DFT results

| crystal | space group | system | functional | calculated band gap [eV] | observed |
|---|---|---|---|---|---|
| barium zinc copper oxide (Ba4ZnCuO6) | C2/m, monoclinic | - | DFT-HSE06 | 2.16 | - |
| hexagonal vanadium diboride | - | +1.5% shear strain between [0001] and [1-100] | TPSS | 0.00 | unstrained VB2 (P6/mmm): band gap = 0 eV (a metal, no gap) |
| intermetallic Be2Ti | P6/mmm, hexagonal | - | DFT-HSE06 | 0.00 | Be2Ti (Fd-3m): band gap = 0 eV (a metal, no gap) |
| intermetallic Zr3Au2Cd | P4/mmm, tetragonal | on the lattice of Zr3Au2In | HSE03+SOC | 0.00 | - |
| tungsten(VI) oxide | Pbcn, orthorhombic | +1% uniaxial strain along [100] | rSCAN | 1.84 | unstrained WO3 (phase not stated): band gap = 2.8 eV (orthorhombic) |
| yttrium gallium aluminum nitride (YGa2AlN4) | Pmm2, orthorhombic | on the lattice of ScGa2AlN4 | DFT-HSE06 | 3.16 | - |
| strontium palladium rhodium germanide (SrPdRhGe2) | I-4m2, tetragonal | - | DFT (LDA) | 0.00 | - |
| intermetallic MnFeGa | I4mm, tetragonal | - | HSE12s | 0.00 | - |
| vacancy-ordered double perovskite cesium zirconium bromide | - | on the lattice of Rb2ZrBr6 | r2SCANh | 3.80 | Cs2ZrBr6 (Fm-3m): optical gap = 3.76 eV (nanostructure, UV-visible absorption onset) |
| Ge2Sn5Si | Cmm2 | +3% biaxial strain in the (001) plane, other dimensions held | DFT-r2SCAN | 0.00 | - |
| intermetallic VW2Mo5 | I4/mmm, tetragonal | - | DFT-HSE06 | 0.00 | - |
| intermetallic BaCaSn | P-1, triclinic | - | DFT-r2SCAN | 0.00 | - |
| vanadium iron aluminum germanide (VFe4AlGe2) | R-3m, rhombohedral | on the lattice of VFe4AlSi2 | DFT (LDA) | 0.00 | - |
| AgCuCdSiS4 | I-4, tetragonal | - | DFT-r2SCAN | 1.27 | - |
| rubidium | I4/mmm, tetragonal | - | DFT-HSE06 | 0.00 | Rb (phase not stated): band gap = 0 eV (a metal, no gap) |
| SrAu2As2 | I4/mmm | on the lattice of SrPd2As2 | HSE12s | 0.00 | - |
| Fr5CuO2Po | P4/mmm | +0.5% uniaxial strain along [110] | LC-ωPBE | 6.03 | - |
| potassium carbodiimide | C2/m, monoclinic | - | r2SCAN0 | 5.64 | - |
| Y3Ru2Pt | P4/mmm | on the lattice of Y3Ru2Ni | DFT-HSE06 | 0.00 | - |
| ordered CdS0.5Te0.5 | Pmn2_1, orthorhombic | - | r2SCAN+D3(BJ)+SOC | 0.78 | - |
| NaAlP2Se6 | C2, monoclinic | - | rVV10 | 1.58 | - |
| chalcopyrite cadmium silicon phosphide | - | - | DFT-HSE06 | 2.04 | band gap = 2.25 eV |
| half-Heusler TiIrSb | - | +2.4% uniaxial strain along [110] | DD-RSH-CAM | 1.47 | unstrained TiIrSb (F-43m): optical gap = 2.4 eV (diffuse reflectance) |
| In2GaBSb2P2 | Pmm2, orthorhombic | - | DFT-r2SCAN | 0.00 | - |
| nickel niobium telluride (NiNbTe) | P3m1, trigonal | - | DFT-HSE06 | 0.00 | - |
| LiYI4 | C2/m | - | DFT-r2SCAN | 2.76 | - |
| InHI | Immm, orthorhombic | - | evGW0@PBEsol | 2.50 | - |
| PbGeSi4 | Imm2, orthorhombic | - | DFT (LDA) | 0.00 | - |
| ordered Cd0.6Hg0.4Te | Imm2, orthorhombic | - | r2SCAN+D3(BJ)-ATM | 0.44 | - |
| Ti2Nb2SeS | Imma | - | r2SCAN+D3(BJ) | 0.00 | - |
| ordered In0.5Al0.5Sb | P-4m2, tetragonal | +1.6% biaxial strain in the (001) plane, other dimensions held | DFT-HSE06 | 0.95 | - |
| ZnGaSbS | Cm, monoclinic | - | M08-SO | 2.03 | - |